Calculated properties

Experimentally, unstrained ZnS (F-43m) has a volume of 19.78 Å³/atom (diffraction). Calculations on zinc-blende ZnS in F$\bar{4}$3m, No. 216 (-2% uniaxial strain along [111]) with Stillinger-Weber (force field) yield a mean atomic volume of 19.7 A^3/atom.
With PET-OMAD-S+D3(BJ) (machine-learned potential), we obtain for ordered Cd$_{0.5}$Mg$_{0.5}$Cl$_{2}$ in C2/m, No. 12 a mean atomic volume of 22.2 A^3/atom.
With LDA, we obtain for GeSiCSn in Cm, No. 8 a mean atomic volume of 17.5 A^3/atom.
With PBE, we obtain for PtNi$_{4}$Zn$_{5}$ in C2/m, No. 12 (+1.5% uniaxial strain along [100]) a mean atomic volume of 12.8 A^3/atom.